| Formula | Symmetry | System | Functional | Remark | Result | lab value |
|---|---|---|---|---|---|---|
| Th3Si2 | #127 | - | vdW-DF-cx | - | V/N 25.0 Å^3/atom | volume 25.50 Å³/atom (diffraction) |
| C15 TaV2 | Fd-3m | - | SCAN | - | spin moment at the Ta site 0.00 Bohr magnetons; spin moment at the V site 0.00 Bohr magnetons | - |
| spinel tritin tetranitride | - | on the r2SCAN structure | G0W0 from r2SCAN | - | calculated band gap 1.63 eV | band gap 1.6 eV (powder, soft X-ray absorption and emission spectroscopy) |
| orthorhombic BaZn2As2 | - | on the r2SCAN structure | r2SCAN with independent particles and HSE06's gap, where absorption reaches 1 per μm | - | calculated optical band gap 1.44 eV | BaZn2As2 (tetragonal ThCr2Si2-type (beta), I4/mmm): band gap 0.23 eV (ceramic, four-probe dc conductivity) |
| gadolinium orthoaluminate perovskite | - | - | r2SCAN | in its own antiferromagnetic order | net magnetic moment μ 0.00 μB/atom | - |
| NaCrSi2O6 | C2/c | - | vdW-DF-cx | - | B0 122 GPa | bulk modulus 127.5 GPa (single crystal, single-crystal X-ray P-V data to 9.28 GPa) |
| tungsten tetraboride | #194 | - | B3LYP, Reuss's bound, as under hydrostatic pressure | - | B0 284 GPa | WB4 (hexagonal hP10, P63/mmc): bulk modulus 262.5 GPa (single crystal, 295 K, single-crystal X-ray diffraction under pressure to 54 GPa) |
| thortveitite-type dimanganese diphosphate | - | on the r2SCAN+rVV10 structure | HSE06 | on the structure from r²SCAN+rVV10 | electronic part of the relative permittivity (εel) 2.92 | - |